Computed values

kesterite CZTSe (I-4)
functional: N12
computed widest gap near the Fermi level: 0.487 eV
computed gap between filled and empty levels: 0.037 eV
expt.: band gap = 1.0 eV

SnS2 (R-3m), Si substituting for Sn (site 1 of 2), 1 in 12
functional: HSE06
computed widest gap near the Fermi level: 2.005 eV
computed gap between filled and empty levels: 2.005 eV
expt.: undoped SnS2 (P-3m1): band gap = 2.31 eV

Sr6GeO8 (Fm-3m), In substituting for Sr, 8.33% In
functional: HSE06
computed widest gap near the Fermi level: 2.383 eV
computed gap between filled and empty levels: 0.000 eV

strontium borophosphate (P3₁21), neutral V_O defect (next to 1 P), 24-atom supercell
functional: HISS
computed widest gap near the Fermi level: 6.826 eV
computed gap between filled and empty levels: 6.826 eV

MgCd₃Hg₂S₆ (Cm)
functional: HISS
computed widest gap near the Fermi level: 2.050 eV
computed gap between filled and empty levels: 2.050 eV

Ca₃InN₃ (P6₃/m), neutral Hᵢ defect, 28-atom supercell
functional: HSE06
computed widest gap near the Fermi level: 0.646 eV
computed gap between filled and empty levels: 0.086 eV
net spin moment of the cell: 1 μB
largest spin moment on one atom: 0.049 μB

Rh2O3(II)-type alumina, Sb_Al defect, 1 of 16 replaced
functional: r2SCAN
computed widest gap near the Fermi level: 3.817 eV
computed gap between filled and empty levels: 3.817 eV
expt.: undoped Al2O3 (hR10, R-3c): band gap = 8.7 eV (ceramic, >99% purity)

6H-silicon carbide, O_C defect (site 3 of 3), 1 of 24 replaced
functional: vdW-DF-cx
remark: doubtful: the cell, or its vacuum, may be too small for this result
computed widest gap near the Fermi level: 0.355 eV
computed gap between filled and empty levels: 0.355 eV
expt.: undoped SiC (6H, P63mc): band gap = 2.86 eV (300 K)

Y₂MnS₄ (I4₁/amd), Zr_Y defect, 1 of 8 replaced
functional: PBEsol
remark: doubtful: the moment doesn't fit the electron count, so bands are partly filled on this k-mesh
computed widest gap near the Fermi level: 0.442 eV
computed gap between filled and empty levels: 0.000 eV

AuSnInSe₃ (Cmcm)
functional: LMBJ
computed widest gap near the Fermi level: 0.786 eV
computed gap between filled and empty levels: 0.786 eV

K₃Au₃As₂ (R-3m), neutral Au_As defect, 32-atom supercell
functional: DD-r2SCANH
computed widest gap near the Fermi level: 1.246 eV
computed gap between filled and empty levels: 1.246 eV

La₃MnAlS₇ (P6₃)
functional: r2SCAN0
remark: not the ground state
computed widest gap near the Fermi level: 3.819 eV
computed gap between filled and empty levels: 3.819 eV
largest spin moment on one atom: 4.559 μB

magnesium orthovanadate (R-3m), Ti_V defect, 1 of 4 replaced
functional: HSE06
computed widest gap near the Fermi level: 3.602 eV
computed gap between filled and empty levels: 0.306 eV
net spin moment of the cell: 1 μB
largest spin moment on one atom: 0.223 μB
expt.: undoped Mg3V2O8 (Cmce): optical gap = 3.85 eV (fundamental absorption boundary, optical absorption)

BaCaZnSb₂ (Cmc2₁), Te_Sb defect (8-fold site), 1 of 12 replaced
functional: HSE06
computed widest gap near the Fermi level: 0.427 eV
computed gap between filled and empty levels: 0.000 eV

wolframite-type magnesium molybdate, Ti_Mo defect, 1 of 4 replaced
functional: r2SCAN
computed widest gap near the Fermi level: 1.759 eV
computed gap between filled and empty levels: 0.912 eV
expt.: MgMoO4 (C2/m): optical gap = 4.97 eV (the energy at which the edge's Urbach tails converge, from 100 to 500 K, by optical absorption, on a single crystal)

GaBAs2 (P3m1)
functional: HISS
computed widest gap near the Fermi level: 1.024 eV
computed gap between filled and empty levels: 1.024 eV

In3AlN4 (Pmm2), neutral N vacancy (next to 4 In), 32-atom cell
functional: r2SCAN
computed widest gap near the Fermi level: 1.737 eV
computed gap between filled and empty levels: 0.000 eV

magnesium acetylide (P4₂/mnm), Ru_Mg defect, 6.25% Ru-doped
functional: DD-r2SCANH
computed widest gap near the Fermi level: 3.868 eV
computed gap between filled and empty levels: 3.868 eV

In₃GaTeSe₃ (R3m)
functional: r2SCAN+D3(BJ)
computed widest gap near the Fermi level: 0.493 eV
computed gap between filled and empty levels: 0.493 eV

Cs₂Tl₃Br₅ (C2/m), neutral V_Tl defect (6-fold site), 30-atom supercell
functional: vdW-DF-C09
computed widest gap near the Fermi level: 2.955 eV
computed gap between filled and empty levels: 0.000 eV

KMnCO₃F (P-6c2)
functional: HSE06
remark: not the ground state
computed widest gap near the Fermi level: 4.458 eV
computed gap between filled and empty levels: 4.458 eV
largest spin moment on one atom: 4.412 μB

indium nitride (F-43m), Nb_In defect, 1 of 16 replaced
functional: HSE06
computed widest gap near the Fermi level: 0.569 eV
computed gap between filled and empty levels: 0.000 eV
expt.: undoped InN (zincblende, F-43m): band gap = 0.61 eV (direct)

Mg₂Zn₅O₇ (C2/m), Cd_Zn defect (site 1 of 3), 1 of 15 replaced
functional: HSE06
computed widest gap near the Fermi level: 3.086 eV
computed gap between filled and empty levels: 3.086 eV

NaPbIrH₆ (F-43m), Mn_Ir defect, 1 of 4 replaced
functional: HSE06
remark: doubtful
computed widest gap near the Fermi level: 1.605 eV